{"formula": "HoAl2", "sg": "Fd-3m", "xc": "PBEsol", "remark": "not the ground state; doubtful: the cells may differ in a second way, such as a distortion that only some of them made, so their differences needn't come from the stated change", "net moment [μB/atom]": 1.19, "lab value": "saturation moment per atom 2.973 μB (single crystal, 4 K, SQUID magnetometry)"}